1. RbYOSe (space group Pmm2), on the lattice of RbLaOSe: HSEsol theoretical minimum vertical band gap 1.474 eV
2. tetragonal PbTiO3, biaxially strained by -2% in the (001) plane: r2SCAN meta-GGA theoretical minimum vertical band gap 3.252 eV
3. antifluorite K2Se (space group Fm-3m), on the lattice of K2S: GGA-PBE theoretical minimum vertical band gap 2.588 eV
4. CaFe2O4-type CaCo2O4: DFT-LDA theoretical minimum vertical band gap 0.315 eV
5. Mo2S3Te (space group P3m1, trigonal), +1% strain along [11-20], no Poisson relaxation: HSE06 hybrid DFT theoretical minimum vertical band gap 1.077 eV
6. Sc4AlN5 (space group Immm, orthorhombic), biaxially strained by +1.6% in the (010) plane: r2SCAN meta-GGA theoretical minimum vertical band gap 1.078 eV
7. Mg2Cd3Te5 (space group R3m, rhombohedral), +2% strain along [0001], no Poisson relaxation: r2SCAN meta-GGA theoretical minimum vertical band gap 1.562 eV [experimental value: Cd0.6Mg0.4Te (alloy, F-43m): band gap = 2.35 eV (film, 5 K)]
8. fluorite CaF2, -1% axial strain in the [001] direction: GGA-PBE theoretical minimum vertical band gap 7.332 eV [experimental value: unstrained CaF2 (Fm-3m): smallest direct gap = 12.1 eV (far-UV reflectance)]
9. SnCdSe2 (space group P3m1): HSE06 hybrid DFT theoretical minimum vertical band gap 1.946 eV
10. cubic double perovskite Ba2BiTaO6, +3% strain along [111], no Poisson relaxation: GGA-PBE theoretical minimum vertical band gap 2.716 eV [experimental value: Ba2BiTaO6 (R-3): band gap = 3.2 eV (film, 40 nm, optical absorption)]
11. YLuO3 (space group P-3m1), -0.5% biaxial strain in the (0001) plane: HSE06@PBE theoretical minimum vertical band gap 6.274 eV
12. In4GaAs2P3 (space group I-4m2, tetragonal): revPBE+D3(BJ) theoretical minimum vertical band gap 0.165 eV
13. WSSe, 2D slab, strained -1.5% along both in-plane axes: HSE06 hybrid DFT theoretical minimum vertical band gap 2.615 eV
14. ScAlN2 (space group R-3m, rhombohedral): TPSS theoretical minimum vertical band gap 2.608 eV
15. Ge2HfN4 (space group Pm, monoclinic), biaxially strained by +3% in the (010) plane: GGA-PBEsol theoretical minimum vertical band gap 1.224 eV
16. Mg4HfTiO8 (space group P222_1, orthorhombic), +2.4% equibiaxial strain in (001), other strain components zero: r2SCAN meta-GGA theoretical minimum vertical band gap 4.036 eV
17. SnOS (space group P3m1, trigonal): vdW-DF theoretical minimum vertical band gap 0.337 eV
18. Hf2Sn3O10 (space group Cmmm, orthorhombic), lattice parameters set to Ti2Sn3O10 values: AM05 theoretical minimum vertical band gap 2.845 eV
19. K6TaNbO16 (space group C2, monoclinic): HSE06@PBE theoretical minimum vertical band gap 5.333 eV
20. double perovskite Sr2MgWO6 (space group I4/m, tetragonal): HSE06@PBE theoretical minimum vertical band gap 4.938 eV [experimental value: optical gap = 3.6 eV (onset of absorption, approximate)]
21. Mo2S3Se (space group P3m1, trigonal), -0.5% axial strain in the [1-100] direction: HSE06@PBE theoretical minimum vertical band gap 1.977 eV
22. ZrHfSiO6 (space group P2): r2SCAN0 theoretical minimum vertical band gap 7.419 eV
23. Bi2Sb4Se2Te7 (space group Cm, monoclinic): DFT-LDA (remark: doubtful: the gap is so narrow that the bands may be crossed or inverted) theoretical minimum vertical band gap 0.138 eV
24. YScInN3 (space group P3m1, trigonal): GW (G₀W₀@LDA) theoretical minimum vertical band gap 3.054 eV